formula  space group  case  measured  theory  remark  computed band gap [eV]
Cl5KPb2  P2_1/c, No. 14  on the r2SCAN+rVV10 structure  band gap 4.79 eV (monoclinic)  hybrid DFT (HSE06)  it relaxed far from the starting structure  4.62
α-GeSe  Pnma  on the r2SCAN+rVV10 structure  band gap 1.2 eV (optical)  LC-ωPBE  -  5.43
La10OSe14  I41/acd  -  -  DFT (PBE)  -  1.56
chalcopyrite CuInTe2  -  -  band gap 0.98 eV  HSE06+D3  -  1.21